{"formula": "Mg3Cd2HgTe6", "sg": "Cm", "case": "-3% uniaxial strain along [100]", "xc": "PBEsol", "mean atomic volume [Å^3/atom]": 34}
{"formula": "Y4Zn3In", "sg": "R-3m", "xc": "SevenNet-l3i5 (machine-learned potential)", "mean atomic volume [Å^3/atom]": 24}
{"formula": "ZrV2C2", "sg": "R-3m", "xc": "BEEF-vdW", "mean atomic volume [Å^3/atom]": 12}
{"formula": "WSSe", "sg": "R3m", "xc": "r2SCAN+D3(BJ)", "mean atomic volume [Å^3/atom]": 19}
{"formula": "Ge2TeSe", "sg": "P4/mmm", "case": "+1% uniaxial strain along [110]", "xc": "SCAN+rVV10", "mean atomic volume [Å^3/atom]": 24}
{"formula": "Ir2AgRu4", "sg": "Imm2", "case": "at 4 GPa", "xc": "r2SCAN", "mean atomic volume [Å^3/atom]": 14}
{"formula": "Mn2PtPdNi2", "sg": "P4/mmm", "case": "at 4 GPa", "xc": "PBEsol", "mean atomic volume [Å^3/atom]": 13}
{"formula": "Pb4MgS5", "sg": "I4", "xc": "HSE06", "mean atomic volume [Å^3/atom]": 25}
{"formula": "Sc3SnN2", "sg": "P63/mmc", "xc": "r2SCAN", "mean atomic volume [Å^3/atom]": 15}
{"formula": "MgSnBr6", "sg": "R-3", "xc": "PBEsol", "mean atomic volume [Å^3/atom]": 28}
{"formula": "Ta5Nb3", "sg": "P4/mmm", "xc": "r2SCAN", "mean atomic volume [Å^3/atom]": 18}
{"formula": "Lu2Cu2SrPbS6", "sg": "Amm2", "xc": "MACE-MPA-0 (machine-learned potential)", "mean atomic volume [Å^3/atom]": 21}
{"formula": "Sc2AlNbO7", "sg": "C2/m", "case": "C2/m order with 0% unlike pairs", "xc": "PBEsol", "mean atomic volume [Å^3/atom]": 13}
{"formula": "KBiCl6", "sg": "R-3m", "xc": "BEEF-vdW", "mean atomic volume [Å^3/atom]": 36}
{"formula": "B6PBi3Sb2", "sg": "P3m1", "xc": "r2SCAN", "mean atomic volume [Å^3/atom]": 18}
{"formula": "BeHgGe2P4", "sg": "Ama2", "xc": "HSE06", "mean atomic volume [Å^3/atom]": 20}
{"formula": "monoclinic ZrO2", "sg": "P21/c", "case": "-3% uniaxial strain along [001]", "xc": "r2SCAN", "mean atomic volume [Å^3/atom]": 12, "experimental value": "unstrained ZrO2 (P21/c): volume 11.74 Å³/atom (diffraction)"}
{"formula": "WAg3", "sg": "Pm-3m", "xc": "r2SCAN", "mean atomic volume [Å^3/atom]": 17}
{"formula": "ZnPb4Te2Se3", "sg": "Cm", "xc": "HSE06", "mean atomic volume [Å^3/atom]": 30}
{"formula": "HgZn2Te3", "sg": "Cc", "xc": "Stillinger-Weber (force field)", "mean atomic volume [Å^3/atom]": 30}
{"formula": "Mg4RhPd2Ag", "sg": "R-3m", "xc": "vdW-DF3-opt2", "mean atomic volume [Å^3/atom]": 16}
{"formula": "PtAu4Li4", "sg": "I4/mmm", "xc": "r2SCAN", "mean atomic volume [Å^3/atom]": 15}
{"formula": "SrCaS2O8", "sg": "R-3", "case": "+0.8% uniaxial strain along [0001]", "xc": "r2SCAN", "mean atomic volume [Å^3/atom]": 13}
{"formula": "elemental sulfur", "sg": "Pm-3m", "case": "at 1.5 GPa", "xc": "rSCAN", "mean atomic volume [Å^3/atom]": 17, "experimental value": "S (Fddd) at ambient pressure: volume 26.15 Å³/atom (293 K, diffraction)"}
{"formula": "CrHfF6", "sg": "I4/mmm", "case": "no spin", "xc": "PBEsol", "mean atomic volume [Å^3/atom]": 15}
{"formula": "C5H6N2O5", "sg": "P-1", "case": "+2.4% biaxial strain in the (001) plane", "xc": "rVV10", "mean atomic volume [Å^3/atom]": 9, "experimental value": "unstrained C5H6N2O5 (P-1): volume 9.51 Å³/atom (298 K, diffraction)"}
{"formula": "Ba2SrWSe6", "sg": "C2/m", "xc": "PET-MAD-S 1.6 (machine-learned potential)", "mean atomic volume [Å^3/atom]": 30}
{"formula": "La4OsRhFe2Si8", "sg": "Cm", "xc": "optPBE-vdW", "mean atomic volume [Å^3/atom]": 19}
{"formula": "KO", "sg": "Cmce", "case": "-1.5% uniaxial strain along [100]", "xc": "PBEsol", "mean atomic volume [Å^3/atom]": 18, "experimental value": "unstrained KO (Cmce): volume 19.10 Å³/atom (diffraction)"}
{"formula": "KMgAsO4", "sg": "I-4", "xc": "TM", "mean atomic volume [Å^3/atom]": 17}
{"formula": "ZrMo4Se10", "sg": "P-3m1", "xc": "rVV10", "mean atomic volume [Å^3/atom]": 22}
{"formula": "Nb5Cr3", "sg": "P4/mmm", "xc": "PET-OMat-S (machine-learned potential)", "mean atomic volume [Å^3/atom]": 16}